Simulation summary

WZ indium arsenide by PBEsol → cell volume per atom 28.1 Å^3/atom [experimental value: InAs (F-43m): volume = 27.79 Å³/atom (diffraction)]
tetragonal rutile tin dioxide by rigid-ion Morse (force field) → cell volume per atom 12.0 Å^3/atom [experimental value: volume = 11.91 Å³/atom (diffraction)]